HSEsol predicts that F-site Se (SeF) in PbFCl (No. 59) (under -2% of biaxial strain in the (100) plane, 1 in 8) has a computed max. energy gap near EF of 2.500 eV, a computed energy gap between occupied and unoccupied states of 0.000 eV, a net spin magnetic moment per cell of 1 μ_B and a largest atomic spin magnetic moment of 0.446 μ_B. Experimentally, undoped PbFCl (P4/nmm) has a band gap of 5.2 eV (single crystal, reflection spectroscopy).
HSE06@PBE gives a neutral S vacancy (site 1 of 4) in KSbP2S7 (C2) (33-atom cell) a computed max. energy gap near EF of 3.226 eV and a computed energy gap between occupied and unoccupied states of 3.226 eV.
PW91 predicts that Sb substituting for Te in a sheet of MoTe2 (7.14% Sb) (remark: doubtful: the moment doesn't fit the electron count, so bands are partly filled on this k-mesh) has a computed max. energy gap near EF of 0.914 eV and a computed energy gap between occupied and unoccupied states of 0.000 eV.
LDA gives a neutral interstitial Li atom (Liᵢ) in beta-trisilicon tetranitride (28-atom cell) a computed max. energy gap near EF of 4.157 eV and a computed energy gap between occupied and unoccupied states of 0.000 eV. Experimentally, undoped Si3N4 (amorphous) has a band gap of 4.8 eV (photoelectron spectroscopy).
HSE06 predicts that Br-site Se (SeBr) in double perovskite caesium silver indium bromide (No. 225) (8.33% Se) has a computed max. energy gap near EF of 0.988 eV, a computed energy gap between occupied and unoccupied states of 0.988 eV, a net spin magnetic moment per cell of 1 μ_B and a largest atomic spin magnetic moment of 0.443 μ_B. Experiment gives undoped Cs2AgInBr6 (Fm-3m) an optical gap of 2.36 eV (powder, diffuse reflectance).
PBE+D3(BJ) predicts that a neutral interstitial F atom (Fᵢ) in ZnMgO₂ (No. 166) (28-atom cell) has a computed max. energy gap near EF of 1.464 eV and a computed energy gap between occupied and unoccupied states of 1.076 eV. In experiments on Mg0.5Zn0.5O (alloy), the band gap is 4.5 eV (film).
PBE gives neutral antisite Ga on the In sublattice (GaIn) in Al₂GaInN₄ (No. 111) (32-atom cell) a computed max. energy gap near EF of 2.292 eV and a computed energy gap between occupied and unoccupied states of 2.292 eV.
HSE06@PBE predicts that a neutral interstitial F atom (Fᵢ) in GeSi₃O₈ (No. 5) (24-atom cell) has a computed max. energy gap near EF of 4.032 eV, a computed energy gap between occupied and unoccupied states of 2.676 eV, a net spin magnetic moment per cell of 1 μ_B and a largest atomic spin magnetic moment of 0.386 μ_B.